Simulation summary

Crystal; Symmetry; Case; measured; Functional; V/N [Å^3/atom]
rhombohedral Hf₂CSi; R-3m; ε_biax = +1% in the (0001) plane; -; SevenNet-0 (machine-learned potential); 15.9
trigonal ordered Sn₀.₂₅Si₀.₇₅C; P3m1; ε_biax = +2.25% in the (0001) plane; -; PET-MAD-S 1.6 (machine-learned potential); 12.2
hexagonal cesium titanium bromide CsTiBr₃; P6₃/mmc; -; volume 32.27 Å³/atom (diffraction); MACE-MPA-0 (machine-learned potential); 34.3
alpha-trisilicon tetranitride; -; ε_biax = +0.75% in the (0001) plane; unstrained Si3N4 (P31c): volume 10.49 Å³/atom (diffraction); GFN1-xTB (tight binding); 11.5
orthorhombic DyCo₂AsP; Cmcm; -; -; PBE; 15.8
hexagonal Be (beryllium); P6₃/mmc; ε_biax = +0.8% in the (0001) plane; unstrained Be (P63/mmc): volume 8.11 Å³/atom (diffraction); AM05; 7.9
cubic calcium zirconium trioxide; -; -; volume 12.99 Å³/atom (diffraction); PBE; 14.2
orthorhombic manganese vanadium oxide MnVO₄; Pmn2₁; -; -; PBE; 10.6